Computed values

1. Ti₄W (P2₁/m): r2SCAN formation energy 0.06 eV/atom
2. C2H7NO2S (P21/c): r2SCAN+rVV10 volume 8.9 Å³/atom; vs measured: volume = 9.47 Å³/atom (150 K, diffraction)
3. Ti₅Co₂ (C2/c): r2SCAN volume 15.2 Å³/atom
4. Pr₂MgGe₂ (P4/mbm): r2SCAN elastic constant (C11) 106 GPa, elastic constant (C12) 42.8 GPa, elastic constant (C13) 50.1 GPa, elastic constant (C33) 124 GPa, elastic constant (C44) 71.2 GPa, elastic constant (C66) 59.5 GPa
5. Sr₄Ag₂N (I4/mmm): r2SCAN plasma frequency 2.69 eV, rms Fermi velocity 4.42 ×10⁵ m/s, resistivity times mean free path 32.7 ×10⁻¹⁶ Ω m², lowest plasma frequency 2.45 eV, highest plasma frequency 2.80 eV, resistivity times mean free path along best axis 31.6 ×10⁻¹⁶ Ω m²
6. Ir2ZnIn4 (R-3m): r2SCAN field gradient Vzz (Zn) -14.3 ×10²¹ V/m², field gradient's asymmetry (Zn) 0.00, quadrupole coupling size (Zn) 42.3 MHz, highest NQR line (Zn) 12.7 MHz
7. Sc₁₄HfIn (P4/mmm): r2SCAN net magnetic moment 0.00 μB/atom
8. Y₆Au₅Zn (Cmmm): r2SCAN wavelength (dip in reflectance) 390 nm, reflectance (dip in reflectance) 32 %
9. SbTeSe (C2/m): r2SCAN+rVV10 interband ε2 (0.5 eV) 6.0, interband ε2 (0.75 eV) 12, interband ε2 (1 eV) 10, interband ε2 (1.25 eV) 13, interband ε2 (1.5 eV) 15, interband ε2 (2 eV) 14
10. LiBaPd₂Ge₂ (P3̄m1): r2SCAN permittivity at 633 nm (ε1) -0.36, permittivity at 633 nm (ε2) 16
11. alluaudite-like AgNi₃(HPO₄)₂(PO₄): r2SCAN+U field gradient Vzz (Ag) 7.74 ×10²¹ V/m², field gradient's asymmetry (Ag) 0.69, field gradient Vzz (H) 1.49 ×10²¹ V/m², field gradient's asymmetry (H) 0.31, quadrupole coupling size (H) 0.103 MHz, highest NQR line (H) 0.086 MHz
12. YMg₁₁Ni (C2/m): r2SCAN nearest neighbours (Mg–Ni) 2.76 Å, nearest neighbours (Mg–Mg) 2.83 Å, nearest neighbours (Y–Mg) 3.48 Å